First-principles data

FeVF$_6$ (No. 148) | optB88-vdW | magnetization M: 0.4 μB per atom
W$_2$HfTiN$_4$ (No. 25) | DFT (LDA) | magnetization M: 0.0 μB per atom
VF4 (P21/c) | PBEsol+SOC | magnetization M: 0.2 μB per atom
RhInNa$_2$Cl$_6$ (No. 146) | optB88-vdW | magnetization M: 0.2 μB per atom
VNi$_2$AgS$_4$ (No. 111), +2.4% uniaxial deformation along [110], cell otherwise fixed | DFT-PBEsol | magnetization M: 0.2 μB per atom
V$_3$Zr$_3$SiAs$_2$ (No. 189) | MS-PBEl | magnetization M: 0.5 μB per atom
Pb$_2$Mn (No. 140), with the lattice vectors of MnSn$_2$ | DFT-PBEsol | magnetization M: 0.7 μB per atom
FeC$_2$N$_2$S$_2$ (No. 12) | r²SCAN+rVV10 (remark: not the ground state) | magnetization M: 0.6 μB per atom
MnCo$_4$Fe (No. 191), +2.4% strain applied along the [0001] axis | DFT (r2SCAN) (remark: doubtful) | magnetization M: 0.9 μB per atom
TiPd2Zn3 (P4mm) | DFT (r2SCAN) | magnetization M: 0.1 μB per atom
CoNi3Pd2 (P3m1) | TASK | magnetization M: 0.8 μB per atom
In$_3$Rh$_4$Pd$_2$Gd$_3$ (No. 44) | DFT (r2SCAN) | magnetization M: 1.8 μB per atom
Sn$_8$RuMn$_3$ (No. 89) | mBEEF | magnetization M: 0.8 μB per atom
CrMn2Ni (P4/mmm), -0.75% uniaxial strain along [100] | DFT-PBEsol (remark: doubtful) | magnetization M: 1.0 μB per atom
CuFeC$_5$N$_6$O (No. 107), +2.4% (001) biaxial strain, out-of-plane dimension fixed | DFT (r2SCAN) | magnetization M: 0.1 μB per atom
TiAuAg2 (I4/mmm), on the lattice of ScAuAg2 | HISS | magnetization M: 0.5 μB per atom
plutonium trichloride (No. 176), +1.5% (0001) biaxial strain | hybrid DFT (HSE06) | magnetization M: 1.2 μB per atom
Fe$_2$BaSbAs (No. 107), with the lattice vectors of BaMn$_2$SbAs | PBEsol+SOC | magnetization M: 0.2 μB per atom
L10 PtCo (No. 123) | LAK | magnetization M: 1.2 μB per atom [expt.: net moment = 1.2 μB/atom]
Pt$_2$Co$_5$Mn (No. 139) | MS-B86bl | magnetization M: 1.7 μB per atom
Ni$_5$Si (No. 65) | hybrid DFT (HSE06) | magnetization M: 0.6 μB per atom
ZnNi$_2$FeN (No. 123) | DFT (r2SCAN) | magnetization M: 0.5 μB per atom
rutile chromium dioxide (No. 136) | HSE12 (remark: not the ground state) | magnetization M: 0.0 μB per atom [expt.: saturation moment per atom = 0.677 μB (extrapolated to 0 K)]
Ni$_3$CoFe (No. 8) | hybrid DFT (HSE06) (remark: doubtful: the cell isn't fully relaxed) | magnetization M: 1.5 μB per atom